DFT results

Formula  Symmetry  Case  Theory  Remark  Result  lab value
Nb₂CS₂  -  two-dimensional crystal  DFT (PBEsol)  -  work function 5.57 eV  -
trigonal PdCrSb₂  P3̄m1  -  SevenNet-0 (machine-learned potential)  -  lowest optical phonon frequency at Γ (imaginary shown as negative) 101.5 1/cm  -
(0001) rhombohedral InCu₃O₂ surface  R3̄m  13.0 Å thick layer  PBE+D3  -  VBM depth below vacuum 4.28 eV  -
(1 0 0) tetragonal PbRuO₄ surface  P4̄2₁m  9.5 Å thick layer  DFT-LDA  doubtful: it includes the strain energy of another functional's geometry  surface formation energy 0.71 J/m²  -
HfGeSi2O8  P21  -  DFT (PBE)  -  calculated energy gap 4.79 eV  -
triclinic Ag₄Ga₄S₆TeSe  P1  -  mBJ  doubtful  hole conductivity effective mass (directional harmonic mean) 0.853 m0  -
orthorhombic Ni₂GaAs  Pmn2₁  -  DFT-LDA  -  electronic density of states near the Fermi level (within about 0.2 eV) 0.354 states/eV per atom  -
(0 0 1) B20 PtAl surface  -  9.8 Å thick layer  DFT (PBEsol)  -  electronic density of states near the Fermi level (within about 0.2 eV) 0.289 states/eV per atom  -
(1 1 0) L21 LaCu₂In surface  -  9.6 Å thick layer  DFT (r2SCAN)  -  surface formation energy 1.00 J/m²  -
monoclinic LaYTa₂O₈  C2  neutral hydrogen interstitial, supercell of 24 atoms  DFT (PBE)  -  calculated widest band gap in the vicinity of the Fermi level 3.725 eV; calculated energy of the lowest unoccupied state relative to the highest occupied state 0.000 eV  -
Y₃Au₂  -  (100) thin film, t ≈ 8 Å, outermost Au atoms replaced with Cu  DFT (PBE)  -  electronic density of states near the Fermi level (within about 0.2 eV) 1.277 states/eV per atom  -
trigonal Ga₂AlN₃  P3m1  mercury-on-gallium substitution (site 2 of 2), 1 out of 8  hybrid DFT (HSE06)  -  calculated widest band gap in the vicinity of the Fermi level 1.458 eV; calculated energy of the lowest unoccupied state relative to the highest occupied state 0.000 eV; total spin magnetic moment of the cell 1 μ_B; largest local magnetic moment (spin contribution) 0.248 μ_B  Ga2AlN3 (alloy, P63mc): band gap 4.09 eV (film, photoluminescence peak)
(0 1 0) orthorhombic W₂GeSi₃ surface  Amm2  4.6 Å thick layer  PW91  doubtful: it includes the strain energy of another functional's geometry  surface formation energy 1.96 J/m²  -
(0001) hexagonal HfC surface  P6₃/mmc  9.3 Å thick layer  WC  -  calculated minimum vertical band gap 0.480 eV  -
(1 0 0) orthorhombic GaAl₂PAs₂ surface  Imm2  8.0 Å thick layer  RPBE+D3  -  calculated minimum vertical band gap 1.584 eV  -
TaNbN2  Imm2  (100) surface, 7.4 Å film  DFT (PBE)  -  work function 4.23 eV  -
monoclinic Cd₃S₂Te  C2/m  -  LAK  doubtful: it includes the strain energy of another functional's geometry  enthalpy of formation -0.61 eV per atom  -
VGe2  P6222  (0001) surface, 4.4 Å film  DFT-LDA  -  electronic density of states near the Fermi level (within about 0.2 eV) 0.974 states/eV per atom  -
orthorhombic Sc₃AlN₄  Pmmm  -  DFT (PBEsol)  -  enthalpy of formation -2.10 eV per atom  -
(1 0 0) orthorhombic TiS₂ surface  Pca2₁  12.2 Å thick layer  DFT (PBE)  -  nearest-neighbor distance averaged over all atoms 2.337 Å; film thickness measured between the outermost atomic centers 11.20 Å; smallest interatomic separation 2.203 Å  -
MgAl  R-3m  (10-10) surface, 4.4 Å film  DFT (PBE)  -  surface formation energy 0.79 J/m²  -
cubic Ag₃AsO₄  P4̄3n  tin-on-arsenic substitution, 1 out of 4  DFT (r2SCAN)  doubtful  electronic density of states near the Fermi level (within about 0.4 eV) 0.211 states/eV per atom  -
tetragonal Lu₂Si₄TaNbO₁₆  P4̄m2  -  DFT (PBEsol)  -  CBM effective mass 1.84 m0  -
β-tin Si  I4₁/amd  neutral hydrogen interstitial, supercell of 32 atoms  GFN1-xTB (tight binding)  doubtful: the k-mesh, or the interpolation on it, may be too coarse  electronic density of states near the Fermi level (within about 0.4 eV) 0.517 states/eV per atom  -
trigonal Cd₄SSe₃  P3m1  neutral sulfur self-interstitial, 32-atom supercell, elemental reference states  vdW-DF-C09  doubtful: it includes the strain energy of another functional's geometry  formation energy 0.58 eV  -
monoclinic Ge₄SnSiN₈  Pm  -  MACE-MPA-0 (machine-learned potential)  -  volume 13.0 A^3/atom  -
(112̄0) trigonal Ag₂CuIn surface  P3m1  7.4 Å thick layer  DFT (PBEsol)  -  work function 4.23 eV  -
rhombohedral InGa₂AlO₆  R3  -  TPSS  doubtful: it includes the strain energy of another functional's geometry  energy of mixing ΔE_mix (reference states: In₃AlO₆ and Ga₃AlO₆, both in space group R3) 17.99 meV/atom  -
(0 1 0) orthorhombic AuCuSn₂ surface  Pnnm  3.6 Å thick layer  PET-OMat-S (machine-learned potential)  -  surface formation energy 0.53 J/m²  -
NiFe  -  (001) thin film, ~9 Å thick ({110} of the parent cubic lattice)  DFT (r2SCAN)  -  total magnetic moment per atom 1.86 Bohr magnetons per atom  -
CaMg₂Sb₂  -  (0001) thin film, with a thickness of about 8 Å  DFT (r2SCAN)  -  VBM depth below vacuum 4.12 eV  -
W4S5Te3  Cm  Ta substituting for W (next to 5 S and 1 Te), 1 in 8  rev-vdW-DF2  doubtful: it includes the strain energy of another functional's geometry  substitution energy -1.10 eV  -